Q: What does r2SCAN+rVV10 give for C4H10Cl2S2Zn (space group P21/c, no. 14)?
A: The cell volume per atom is 12.1 A^3/atom.
As measured, it has a volume of 12.70 Å³/atom (170 K, diffraction).